[r2SCAN+rVV10] lithium zinc tin sulfide (Li2ZnSnS4) [C2/m]: net magnetic moment μ = 0.0 μB per atom
[r²SCAN] Cu3Al4SbSe6 [R3]: net magnetic moment μ = 0.0 μB per atom
[r²SCAN] intermetallic Lu2Tc3In [P63/mmc]: net magnetic moment μ = 0.0 μB per atom
[r²SCAN] cesium silver telluride (CsAg2Te2) [I4/mmm]: net magnetic moment μ = 0.0 μB per atom
[r²SCAN] copper oxide (Cu11O3) [Cmme]: net magnetic moment μ = 0.0 μB per atom
[r²SCAN] zirconium cadmium lead boride (Zr5Cd4PbB8) [R3m]: net magnetic moment μ = 0.0 μB per atom
[r2SCAN+rVV10] Br1 Cl4 Cs3 Tb2 Te2 [Pmmn] (remark: 4f moments left out): net magnetic moment μ = 0.0 μB per atom
[r2SCAN+rVV10] barium holmium telluride (BaHo2Te4) [Pnma] (remark: 4f moments left out): net magnetic moment μ = 0.0 μB per atom
[r²SCAN] hafnium nickel indium antimonide (Hf2Ni2InSb) [I-42d]: net magnetic moment μ = 0.0 μB per atom
[HSEsol] gallium zirconium selenide (Ga2ZrSe4) [P3m1]: net magnetic moment μ = 0.0 μB per atom
[r²SCAN] Dy12 O41 Si12 [C2/m] (remark: 4f moments left out): net magnetic moment μ = 0.0 μB per atom
[r²SCAN] Fe13O20 [P21/c]: net magnetic moment μ = 0.0 μB per atom
[OFR2] magnesium hafnium titanium nitride (MgHf2TiN4) [P4/mmm]: net magnetic moment μ = 0.0 μB per atom
[r²SCAN] cesium scandium telluride (CsScTe2) [R-3m]: net magnetic moment μ = 0.0 μB per atom
[MS2] calcium titanium tin oxide (Ca4TiSn3O12) [R-3]: net magnetic moment μ = 0.0 μB per atom
[r²SCAN] scandium zirconium germanide (ScZr2Ge3) [Cmcm]: net magnetic moment μ = 0.0 μB per atom
[r2SCAN+U+rVV10] Mo2Re2O13 [Cmc21]: net magnetic moment μ = 0.0 μB per atom
[HSE06] zinc indium oxide (Zn2In2O5) [R3m]: net magnetic moment μ = 0.0 μB per atom
[r2SCAN+U] monoclinic lanthanum nickel manganese oxide: net magnetic moment μ = 0.5 μB per atom [experiment: saturation moment per atom = 0.45 μB (cation-ordered double perovskite, powder, 5 K, magnetometry)]
[r²SCAN] zirconium gallium aluminum germanide (ZrGaAlGe) [I-4m2]: net magnetic moment μ = 0.0 μB per atom
[r²SCAN] intermetallic ScIr2Al [Fm-3m]: net magnetic moment μ = 0.0 μB per atom
[r2SCAN+rVV10] N36 Sb3 Tl1 [P1]: net magnetic moment μ = 0.0 μB per atom
[r²SCAN] intermetallic Ti5Hg2Al4 [I4/mmm] (remark: the magnetic order is undecided): net magnetic moment μ = 0.0 μB per atom
[r2SCAN+U] nickel iron oxide (Ni19FeO20) [P-1]: net magnetic moment μ = 0.0 μB per atom
[r2SCAN+rVV10] intermetallic La4YAu2Bi [C2/m] (remark: the magnetic order is undecided): net magnetic moment μ = 0.0 μB per atom
[r²SCAN] intermetallic ThPt3Al2 [P6/mmm]: net magnetic moment μ = 0.0 μB per atom
[r²SCAN] intermetallic WNiPd [Pmmn]: net magnetic moment μ = 0.0 μB per atom
[r2SCAN+rVV10] Bi2 C6 In3 Ta1 Zr6 [P2/m]: net magnetic moment μ = 0.0 μB per atom
[r2SCAN+rVV10] Al1 Fe6 Si2 Ti2 V1 [Immm]: net magnetic moment μ = 0.0 μB per atom
[revTPSS] Ge1 Nb1 Sb1 [P4/nmm]: net magnetic moment μ = 0.0 μB per atom
[r2SCAN+rVV10] lutetium monobismuthide [P63/mmc]: net magnetic moment μ = 0.0 μB per atom
[r²SCAN] niobium iridium boride (Nb2IrB3) [P-3m1]: net magnetic moment μ = 0.0 μB per atom